First-principles data

Within PBE, the (11-20) face of TiW₂ in P-3m1 (film 11.1 angstroms in thickness) is found to have a calculated bandgap of 0.00 eV. Within HSE03, BiSbSeTe₂ in P2/m is found to have a calculated bandgap of 0.34 eV. Within PBE, the (11-20) face of AlAs₃GaIn in P3m1 (film 4.2 angstroms in thickness) is found to have a calculated bandgap of 1.71 eV. Within HSE06, the (100) face of barium hydride chloride in P4/nmm (film 4.4 angstroms in thickness) is found to have a calculated bandgap of 5.13 eV. Cu₆GaIn₃O₁₂Sc₂ in P-31m was studied in HSE06, where its calculated bandgap equals 2.05 eV. When bulk KI (Fm-3m) is measured, the optical gap is 5.8 eV (lowest absorption peak). Within PBE0@PBE, the (110) surface of KI in Pm-3m (6.1 Å film) is found to have a calculated bandgap of 4.76 eV. The (010) face of marcasite-type nickel diantimonide (film 6.4 angstroms in thickness) was studied in LDA, where its calculated bandgap equals 0.00 eV. Within HSE06, HfO₈Si₂Zr in I-4m2 is found to have a calculated bandgap of 6.65 eV. In experiments on WSi2 (hexagonal, P6222), the band gap is 0.4 eV (film, thermal gap from intrinsic region above 800 K, metastable phase, sheet resistivity vs temperature). Within WC, the (001) surface of tetragonal WSi2 in I4/mmm (15.6 Å film) is found to have a calculated bandgap of 0.00 eV. Experiment gives SnSSe (alloy, P-3m1) a band gap of 1.59 eV (nanostructure, diffuse reflectance). Within PBEsol+D3, Janus SnSSe in P3m1 is found to have a calculated bandgap of 0.62 eV. ScGaO3 in Cm was studied in r2SCAN, where its calculated bandgap equals 3.41 eV. Measurements on RuP2 (Pnnm) find an optical gap of 1.0 eV (298 K, approximate, sintered sample, diffuse reflectance). marcasite-type ruthenium diphosphide in Pnnm was studied in HSE03, where its calculated bandgap equals 0.91 eV. Within PBE+D3(BJ), As₂O₉Si₃ in P6₃/m is found to have a calculated bandgap of 4.84 eV. Experimentally, bulk Sb2SeTe2 (alloy, R-3m) has a band gap of 0.24 eV (300 K, infrared transmission). The (010) face of Sb₂SeTe₂ in C2/m (film 8.4 angstroms in thickness) was studied in PBEsol, where its calculated bandgap equals 0.43 eV. AsCl₄Tl in Cmmm was studied in PBEsol, where its calculated bandgap equals 0.94 eV. Within HSE06@PBE, the (11-20) face of ordered AlP₀.₅As₀.₅ in P3m1 (film 5.9 angstroms in thickness) is found to have a calculated bandgap of 1.79 eV. Within PBE+D3(BJ), ordered Al₀.₇₅Ga₀.₂₅Sb in P-43m is found to have a calculated bandgap of 0.47 eV. The (111) face of vacancy-ordered double perovskite rubidium hexabromostannate in Fm-3m (film 6.1 angstroms in thickness) was studied in HSE06@PBE, where its calculated bandgap equals 2.84 eV. Within PBE, Ge2SnN4 in R3m is found to have a calculated bandgap of 0.72 eV. Within PBE, Ge₃Pb₃Si₄ in Cm is found to have a calculated bandgap of 0.00 eV. Measurements on TiO2 (TiO2(B)) find a band gap of 3.0 eV (n-type). titanium dioxide in P3₂21 was studied in HSE06, where its calculated bandgap equals 5.06 eV. The (100) surface of OsSnS in Pmn21 (4.6 Å film) was studied in PBE, where its calculated bandgap equals 0.00 eV. In the lab, Sr (Fm-3m) shows a band gap of 0 eV (a metal, no gap). Sr in Fm-3m was studied in r2SCAN, where its calculated bandgap equals 0.00 eV. Within PBE, the (100) face of ReSi₄V in C2/m (film 7.7 angstroms in thickness) is found to have a calculated bandgap of 0.00 eV. Experimentally, Sr2MgSi2O7 (P-421m) has an optical gap of 7.0 eV (roughly, between 10 K and room temperature, from the excitation spectra of Eu²⁺). Within RPBE, Sr-åkermanite (strontium magnesium disilicate) in P-42₁m is found to have a calculated bandgap of 4.92 eV. Within LDA, KNaPb₇ in P3m1 is found to have a calculated bandgap of 0.00 eV. Within HSE06, a nanosheet of GeI₁₆Pb₆Sn is found to have a calculated bandgap of 2.82 eV. In experiments on bulk GaP (zinc-blende, F-43m), the band gap is 2.3 eV (indirect). Within HSE06@PBE, the (110) surface of zinc-blende GaP in F-43m (3.8 Å film) is found to have a calculated bandgap of 2.56 eV. A slab model of the (111) surface of cobalt disilicide (with a thickness of about 9 Å) was studied in r2SCAN, where its calculated bandgap equals 0.00 eV. Within rSCAN, a nanosheet of Cl₆SiZn is found to have a calculated bandgap of 4.38 eV. Within HSE06, the (11-20) face of Br₃Cl₃Cs₂Ti in R3m (film 14.8 angstroms in thickness) is found to have a calculated bandgap of 2.92 eV. Within HSE06, the (11-20) face of ordered CdS₀.₅Se₀.₅ in R3m (film 6.4 angstroms in thickness) is found to have a calculated bandgap of 2.51 eV.